LDA run on PbFCl-type lanthanum fluoride sulfide finished: mean atomic volume = 18.0 Å3/atom; vs measured: volume = 19.09 Å³/atom (diffraction)
PET-OMAD-S (machine-learned potential) run on TiAuGa (space group F-43m) finished: K_0 = 127 GPa
PBEsol run on BeZn2S2Se (space group I-4m2) finished: enthalpy of formation = -0.82 eV per atom
r2SCAN run on MoB3 (space group C2/m) finished: enthalpy of formation = -0.23 eV per atom
r2SCAN run on B2NP (space group I-42d), under 1.5 GPa finished: lowest zone-center optical phonon frequency (negative if imaginary) = 412.9 1/cm, average κ_L at 300 K = 191.2 W/(m·K), in-plane (⊥ c) lattice thermal conductivity at 300 K = 197.1 W/(m·K), lattice thermal conductivity in the c direction at 300 K = 179.4 W/(m·K), isotropic average of the lattice thermal conductivity tensor at 300 K in the absence of isotopic disorder = 206.5 W/(m·K)
PBEsol run on NiTeSe (space group Pmn21) finished: mean atomic volume = 19.5 Å3/atom
HSE06 run on Ca2MoO5 (space group C2), under 3 GPa finished: lattice parameter a = 10.33 Å, cell length b = 4.280 Å, c lattice constant = 6.385 Å, ρ = 3.651 g cm⁻³, avg. NN distance r_NN = 1.932 Å, shortest Ca–neighbor distance in the first coordination shell = 2.239 Å
PET-OMat-S+D3(BJ) (machine-learned potential) run on YHgNS (space group R-3m) (remark: doubtful: the cell is unstable against strain in DFT) finished: C44 = 8.04 GPa, VRH Poisson's ratio = 0.336
rVV10 run on Mg2BrI3 (space group Pm) finished: electron band mass = 0.25 mₑ
CHGNet 0.3.0+D3(BJ) (machine-learned potential) run on Cs2SeI4 (space group I4/mmm), (001) in-plane biaxial strain of -1.2% finished: total energy per atom referenced to zero strain = 0.425 meV per atom, ⟨σ_∥⟩ (tension positive) = -0.087 GPa
DD-RSH-CAM run on CrCdGaF6 (space group P312) finished: calculated bandgap energy = 6.99 eV
r2SCAN run on Zr3C (space group Immm) finished: mean atomic volume = 19.3 Å3/atom
OFR2 run on Ti4InAlC2 (space group P-6m2) finished: density of states within about 0.2 eV of the Fermi energy = 0.321 states/eV per atom
HSE06 run on BeZnGe2As4 (space group I-4) finished: enthalpy of formation = -0.24 eV per atom
r2SCAN run on ZnHfSiO5 (space group C2/c) (remark: doubtful) finished: reciprocal of the direction-averaged inverse hole effective mass = 3.140 mₑ
r2SCAN run on SrCa2NAs (space group P4/mmm), at the lattice parameters of SrCa2NSb finished: lowest zone-center optical phonon frequency (negative if imaginary) = -34.54 1/cm
HSE06 run on WMnO4 (space group Cmmm) finished: maximum site-projected spin moment = 4.311 μ_B; vs measured: WMnO4 (P2/c): ordered moment = 4.42 μB (for Mn)
r2SCAN run on LaY2Sn (space group P4/mmm) finished: mean atomic volume = 31.0 Å3/atom
HSE06 run on MgZn2SSe2 (space group I-4m2) finished: mean atomic volume = 23.0 Å3/atom
rVV10 run on AgH4MoNSe4 (space group I-4) (remark: without LO-TO splitting) finished: highest optical phonon frequency at Γ = 3226 1/cm
SevenNet-l3i5 (machine-learned potential) run on MgZnHg4Se4Te2 (space group Cm) finished: K_0 = 39 GPa
HSE06 run on Be3Zn2SeTe4 (space group R3m), -0.75% uniaxial strain parallel to [11-20] finished: calculated bandgap energy = 2.17 eV
PBEsol run on NbRu5 (space group Cmmm), at the lattice parameters of NbNi5 (remark: without LO-TO splitting) finished: highest optical phonon frequency at Γ = 356 1/cm
LAK run on LaNi (space group P21/m) finished: density of states within about 0.4 eV of the Fermi energy = 0.806 states/eV per atom